Calculated properties

Q: What does DFT-HSE06 give for CdAu3 in #221?
A: The calculated band gap E_g is 0.00 eV.

Q: What does DFT-r2SCAN give for CaGaH5 in F-43m?
A: The calculated band gap E_g is 3.02 eV.

Task: estimate the DFT (LDA) result for InLiS2 in #156.
Answer: orientationally averaged effective hole mass (harmonic average) 0.636 m_0

Q: What does EAM (force field) give for Pt in #194?
A: The structural energy difference ΔE relative to the fcc phase is 7.80 meV per atom.

Task: estimate the DFT-r2SCAN result for Cd5Mg2S7 in #160.
Answer: volume per atom 24.6 A^3/atom

Q: What does DFT-HSE06 give for ZnAuY4 in #123?
A: The volume per atom is 27.3 A^3/atom.

Q: What does r2SCAN+D3(BJ) give for V2Se3Te in #187 (remark: without LO-TO splitting)?
A: The highest phonon wavenumber at q = 0 (without LO–TO splitting) is 346 1/cm.

Q: What does DFT-HSE06 give for Na2Se in #164?
A: The lowest zone-center optical phonon frequency (negative if imaginary) is 106.8 1/cm.

Task: estimate the PET-OMat-S (machine-learned potential) result for Ni5Pt in #187 (remark: without LO-TO splitting).
Answer: highest phonon wavenumber at q = 0 (without LO–TO splitting) 282 1/cm

Task: estimate the DFT-HSE06 result for SnPb7Se8 in #123.
Answer: calculated lowest direct band-gap energy E_dir 0.343 eV

Q: What does DFT-PBEsol give for PdCaSb2O6 in #146?
A: The elastic stiffness coefficient c33 is 47.15 GPa, the elastic stiffness coefficient c44 is 18.66 GPa, the ν (Hill average) is 0.311, the longitudinal wave velocity of the polycrystalline aggregate is 3.734 km/s, the transverse acoustic velocity v_T in polycrystalline form is 1.954 km/s and the Debye temperature Θ_D from the average sound velocity is 268.9 K.

Task: estimate the DFT-PBEsol result for NiAg2Si in #194 (remark: without LO-TO splitting).
Answer: highest phonon wavenumber at q = 0 (without LO–TO splitting) 349 1/cm

Task: estimate the DFT-r2SCAN result for SnRh2Ba in #166 (under uniaxial strain of +0.75% in the [0001] direction) (remark: without LO-TO splitting).
Answer: highest phonon wavenumber at q = 0 (without LO–TO splitting) 211 1/cm

Q: What does DFT-PBEsol give for ZrBa2Li2Se3S2 in #12?
A: The compression modulus is 42 GPa.

Q: What does DFT-r2SCAN give for Tl2YLaTe4 in #10?
A: The average distance from Te to its 6 nearest neighbors is 3.335 angstrom.

Q: What does DFT-r2SCAN give for NbMnRuIr in F-43m?
A: The lowest zone-center optical phonon frequency (negative if imaginary) is 179.9 1/cm.

Q: What does SCAN give for CuZrSi in #187?
A: The formation energy from the elements is -0.69 eV/atom.

Task: estimate the DFT (LDA) result for RbNa2YCl6 in R3.
Answer: CBM effective mass 4.00 m_0

Q: What does DFT-PBEsol give for Cu2LaSi2 in #69?
A: The transverse acoustic velocity v_T in polycrystalline form is 3.413 km/s and the Debye temperature Θ_D from the average sound velocity is 441.6 K.
As measured, Cu2LaSi2 (I4/mmm) has a Debye temperature of 410 K (polycrystal, calorimetric, low-temperature specific heat by thermal relaxation).

Task: estimate the DFT-r2SCAN result for HgSiS in #31.
Answer: compression modulus 21 GPa

Q: What does MACE-MPA-0 (machine-learned potential) give for Mo2Ta3Nb4 in #164?
A: The lowest zone-center optical phonon frequency (negative if imaginary) is 83.01 1/cm.

Q: What does MACE-MPA-0+D3(BJ) (machine-learned potential) give for ZnCdMg2O4 in #8?
A: The formation energy from the elements is -2.08 eV/atom.

Task: estimate the DFT-HSE06 result for SnNbTiC in #186.
Answer: volume per atom 15.0 A^3/atom

Task: estimate the DFT-PBEsol result for GaCs2AgF6 in #164.
Answer: elastic stiffness coefficient c33 61.96 GPa, elastic stiffness coefficient c44 2.66 GPa and ν (Hill average) 0.290